Simulation summary

Compound	Space group	System	Functional	Result	experimental value
cubic NiYSb	F-43m	under 1.5 GPa	PET-OMat-S (machine-learned potential)	volume 21.0 Å³ per atom	NiYSb (F-43m) at ambient pressure: volume 20.96 Å³/atom (diffraction)
Ta3NbC4	P4/mmm	-	PET-OMAD-S (machine-learned potential)	shear modulus (Hill average) 150.4 GPa; Young's modulus (Hill average) 386.4 GPa; elastic constant C11 490.1 GPa; elastic constant C12 276.2 GPa; elastic constant C13 130.5 GPa; elastic constant C33 634.6 GPa	-